DFT results

crystal	space group	case	method	cell volume per atom [A^3/atom]	experiment
Ca2Ge3O8	C2/m, No. 12	-	HSE06	11.7	-
ordered Hf2.5Zr0.5CP	Amm2, No. 38	biaxial ε∥ = -1.5%, (100) plane	PBEsol	15.3	-
Li2TeF6	P312	-	HSE06	12.2	-
ζ-Nb2O5	-	-	WC	12.0	volume = 11.91 Å³/atom (diffraction)
orthorhombic MnAl6	-	uniaxial strain ε = -2.25% along [001]	PET-OMAD-S (machine-learned potential)	14.8	-
Ti5Co6Cu	Immm, No. 71	uniaxial strain ε = -3% along [001]	MACE-MPA-0 (machine-learned potential)	12.7	-
Mg2Sc2Ti	I4/mmm, No. 139	-	PBEsol	21.4	-
monoclinic Ga2Se3	-	uniaxial strain ε = -2% along [001]	PBEsol	24.2	unstrained Ga2Se3 (Cc): volume = 24.56 Å³/atom (diffraction)
Ta7W	R-3m, No. 166	-	r²SCAN	17.8	-
ZrPtS4	P2/m, No. 10	uniaxial strain ε = +1% along [001]	r2SCAN+D3(BJ)	20.7	-
C22H18N4O6S2	P2_1/c, No. 14	uniaxial strain ε = +1.5% along [100]	r2SCAN+D3(BJ)	9.8	unstrained C22H18N4O6S2 (P21/c): volume = 9.99 Å³/atom (123 K, diffraction)
HfNbMo2N4	P-3m1, No. 164	P-3m1 atomic arrangement with 0% mixed pairs	PET-OMat-S (machine-learned potential)	10.7	-
SnHfWS6	P3m1, No. 156	-	rev-vdW-DF2	20.8	-
HgIrF6	R-3, No. 148	-	r2SCAN+rVV10	13.7	-
SbNO	I2_12_12_1, No. 24	uniaxial strain ε = -4.5% along [001]	PET-MAD-S 1.6 (machine-learned potential)	20.2	-
GeF4	I-43m	at 2 GPa	LDA	12.5	-
CaAgBi2	P4/nmm, No. 129	-	LDA	25.5	-
Ta3SBr7	Cm, No. 8	uniaxial strain ε = -3% along [010]	r2SCAN+D3(BJ)	24.6	-
In4Al3P4As3	R3m	-	MACE-MPA-0 (machine-learned potential)	25.1	-
Pt4Ru5	I4/mmm, No. 139	-	r²SCAN	14.3	-
Nb2MoO8	Cmm2, No. 35	-	r²SCAN	14.0	-
RhPt8	I4/mmm, No. 139	-	r2SCAN+SOC	15.1	-
CaBiSe2Br	C2/m, No. 12	biaxial ε∥ = +0.75%, (001) plane	PBEsol	29.7	-
Pt2Ni2AgRu3	I4mm	-	r²SCAN	13.6	-